* SiSe in Cmc2_1, orthorhombic: derived from HSE06, and from the study of doping limits (r²SCAN+rVV10, against HSE06's band edges) doping-limit window width 2.66 eV
* KPrSiSe4 in P2_1, monoclinic: r²SCAN (remark: 4f moments left out) magnetic moment per atom 0.00 μB/atom
* MgO: HSE06+D3 mean atomic volume 8.9 Å3/atom [experiment: volume = 9.34 Å³/atom (300 K, diffraction)]
* β-SrCN2 in R-3m: r²SCAN+rVV10 density 3.12 g cm⁻³, energy above the lowest-energy combination of other phases -391 meV/atom, atomisation energy per atom 5.82 eV per atom